With MACE-MPA-0 (machine-learned potential), we obtain for MnFe14Al [Cmmm] (+1% uniaxial strain along [001]) a V/N of 12 Å3/atom.
With PBEsol+SOC, we obtain for D019 Co3Pt (parallel spin alignment) an average DOS within approximately ±0.2 eV of the Fermi level of 0.770 states/eV per atom, a highest spin moment of any atom of 1.728 μB and a largest single-atom μ_orb (magnitude) of 0.076 μB.
With DD-PBE0, we obtain for Ba2Al2O5 [P4/mmm] (at the lattice parameters of Ba2Sc2O5) a calculated Eg (direct) of 3.290 eV.
With DFT (r2SCAN), we obtain for SnZn5S3TeSe2 [Cm] a calculated VBM–CBM gap of 1.3 eV.
When CdSe (P63mc) is measured, the Poisson's ratio is 0.37, the longitudinal speed of sound is 3.68 km/s (polycrystal, 295 K, ultrasonic pulse-echo) and the Debye temperature is 182 K. When CdSe (hexagonal, class 6mm, P63mc) is measured, the transverse speed of sound is 1540 m/s (piezoelectrically stiffened shear mode v4D). Calculations on zinc-blende CdSe [F-43m] with DFT (LDA) yield an elastic constant C44 of 23.70 GPa, a polycrystalline Poisson's ratio ν (Hill average) of 0.376, a polycrystalline longitudinal elastic wave velocity vl of 3.714 km s⁻¹, a transverse wave speed cT in a polycrystalline solid of 1.657 km s⁻¹ and a θD from elastic constants of 185.4 K.
With DFT (r2SCAN), we obtain for AgNaIn2S4 [I-42m] a V/N of 25 Å3/atom.
With DFT (r2SCAN), we obtain for Co4Ta2Si3Ge [Amm2] a ρ of 9.845 g/cm3, an average nearest-neighbour interatomic distance of 2.313 Å, a lattice parameter a of 5.108 Å, a unit-cell edge length b of 5.107 Å, a c-axis lattice parameter of 9.756 Å and a mean bond length between the Ta site and its 16 nearest neighbours of 2.920 Å.
With r2SCAN+D3(BJ), we obtain for C10H6As4O4 [Fmmm] an enthalpy of formation of -0.1 eV/atom.
With DFT (r2SCAN), we obtain for ZnInGeAs3 [Cm] (under biaxial strain of +1.5% in the (001) plane) a distance from In to its farthest first-shell neighbor of 2.665 Å and a perpendicular strain ε⊥ along the (001) normal of -1.183 %.
Calculations on BaDyO6I [P312] with SCAN+rVV10 yield a highest spin moment of any atom of 4.895 μB.
Calculations on Ti4NiRh [P4/mmm] with DFT-PBEsol (remark: doubtful: the average over energy may be far from the value at the Fermi level itself, and can even change the other way) yield an average DOS within approximately ±0.2 eV of the Fermi level of 0.678 states/eV per atom.
Experimentally, C10H4N2S2 (P21/c) has a volume of 12.86 Å³/atom (293 K, diffraction). Calculations on C10H4N2S2 [P2_1/c] with r2SCAN+D3(BJ) yield a V/N of 12 Å3/atom.
With MACE-MPA-0 (machine-learned potential), we obtain for Nb3Ta2Mo4 [P-3m1] a G_VRH of 72.31 GPa, a Young's modulus (Voigt–Reuss–Hill average) of 197.9 GPa, an elastic constant C11 of 350.9 GPa, an elastic constant C12 of 191.6 GPa, an elastic constant C13 of 220.6 GPa and an elastic constant C33 of 293.4 GPa.
With hybrid DFT (HSE06), we obtain for IrSn2 [Fm-3m] (under biaxial strain of +0.8% in the (001) plane) an average DOS within approximately ±0.2 eV of the Fermi level of 0.352 states/eV per atom and a mean carrier speed at the Fermi energy of 8.865 10⁵ m/s.
With CHGNet 0.3.0 (machine-learned potential), we obtain for LaPdSi2 [Cmcm] a V/N of 20 Å3/atom.
Calculations on KBaMo6Se6 [P-6] with DFT-PBEsol yield an average DOS within approximately ±0.4 eV of the Fermi level of 0.340 states/eV per atom.
Calculations on Mn2GeBr6 [P-31c] with PBEsol+DMFT yield a calculated VBM–CBM gap of 3.8 eV.
With DFT (r2SCAN), we obtain for YIrInGa4 [P4/mmm] (remark: doubtful: it includes the strain energy of another functional's geometry) an enthalpy of formation of -0.6 eV/atom.
With EAM (force field), we obtain for Ni10CuPd [P-6m2] a G_VRH of 65.92 GPa, a Young's modulus (Voigt–Reuss–Hill average) of 172.5 GPa, an elastic constant C11 of 278.3 GPa, an elastic constant C12 of 132.0 GPa, an elastic constant C13 of 76.95 GPa and an elastic constant C33 of 238.2 GPa.
With LDA (VWN), we obtain for ZrZnPbAl [Pmmm] (-2.4% biaxial strain in the (001) plane) an average DOS within approximately ±0.2 eV of the Fermi level of 0.433 states/eV per atom and a mean carrier speed at the Fermi energy of 5.685 10⁵ m/s.
Calculations on GaAlP2 [P3m1] with WC yield an enthalpy of formation of -0.5 eV/atom.
With hybrid DFT (HSE06), we obtain for ScIn3AlN5 [R3m] a calculated Eg (direct) of 1.488 eV and a reciprocal of the direction-averaged inverse hole effective mass of 0.575 m_e.
With DFT-PBEsol, we obtain for RhNiAl [Fmmm] a V/N of 15 Å3/atom.
When unstrained Bi2Se2Te (alloy, R-3m) is measured, the band gap is 0.25 eV (ARPES at 10-80 K). With HSE06+D3, we obtain for skippenite (Bi2Se2Te) [R-3m] (+4.5% biaxial strain in the (11-20) plane, other dimensions held) a calculated VBM–CBM gap of 1.3 eV.